Computed values

orthorhombic GeS2 in Fdd2
functional: r2SCAN+rVV10
theoretical band gap: 2.7 eV
measured: GeS2 (amorphous): optical gap = 3.07 eV

chalcocyanite (copper sulfate)
functional: LAK
spin magnetic moment μS on the copper atom: 0.75 μB
measured: ordered moment = 0.83 μB (for Cu, 4.2 K)

perovskite samarium chromite
functional: PBE0
cell length a: 5.521 Å
unit cell dimension b: 7.627 Å
lattice constant c: 5.338 Å
measured: a = 5.482, b = 7.632, c = 5.363 Å (orthorhombic perovskite, Pnma setting, powder XRD, on the paper's own axes)

cubic perovskite rubidium cobalt fluoride
functional: DFT (LDA)
remark: without LO-TO splitting
highest-frequency Γ mode without LO–TO splitting: 429 1/cm
measured: highest zone-centre phonon = 372.6 cm⁻¹ (infrared reflectivity fit)

elpasolite cesium silver indium chloride, lattice parameters and atomic positions from r2SCAN+rVV10
functional: DD-r2SCANH with spin-orbit coupling
theoretical band gap: 3.8 eV

perovskite YTiO3 in Pnma, No. 62
functional: RPBE
spin magnetic moment μS on the titanium atom: 0.65 μB
measured: ordered moment = 0.753 μB (for Ti, 2 K, neutron powder diffraction)

CeRu4Sb12 in Im-3
functional: PBE+D3
theoretical band gap: 0.2 eV
measured: optical gap = 0.05 eV (charge hybridization gap, metallic conduction, low temperature, optical conductivity)

Nb3Se5Cl7 in P21/m, No. 11, lattice parameters and atomic positions from r2SCAN+rVV10
functional: evGW0
theoretical band gap: 2.4 eV
measured: band gap = 1.49 eV (monoclinic, 300 K)

Tl2Ba2CaCu2O8 in I4/mmm
functional: MS2
cell length a: 3.855 Å
lattice constant c: 29.803 Å
measured: a = 3.85 Å

ZrSe3 (zirconium triselenide) in P21/m, No. 11
functional: LAK
E_form: -1.2 eV per atom

GdB6 (gadolinium hexaboride) in Pm-3m, No. 221
functional: vdW-DF2
effective isotropic shear modulus μ: 99.3 GPa
E (polycrystalline average): 247 GPa
Poisson coefficient ν in the isotropic approximation: 0.244
C11: 436 GPa
C12: 23.5 GPa
C13: 23.5 GPa
measured: Young's modulus = 209 GPa (polycrystal, 96.7% dense), C11 = 467 GPa (single crystal, 200 K, ultrasonic), C12 = 51 GPa (single crystal, 200 K, ultrasonic)

rock-salt ytterbium monosulfide in Fm-3m, No. 225
functional: DFT (r2SCAN)
atomic volume: 22 A^3/atom
measured: volume = 22.87 Å³/atom (diffraction)

rock-salt lithium fluoride
functional: revPBE
C33: 89.4 GPa
C44: 56.6 GPa
C66: 56.6 GPa
measured: C44 = 63.5 GPa (cubic, single crystal, 298 K)

Ag2PdO2 in Immm, No. 71
functional: vdW-DF2
E_form: -0.4 eV per atom

inverse spinel magnesium ferrite in Imma, No. 74
functional: DFT (PBE)
E_form: -1.7 eV per atom
measured: MgFe2O4 (Fd-3m): formation enthalpy = -341.4 kcal/mol (298 K)

CaZn2N2 in P-3m1, No. 164, using the r²SCAN-relaxed structure
functional: G₀W₀@HSE06
theoretical min. direct gap: 2.24 eV
measured: band gap = 1.98 eV (trigonal, isostructural to CaMg2N2, ceramic, 10 K, photoluminescence)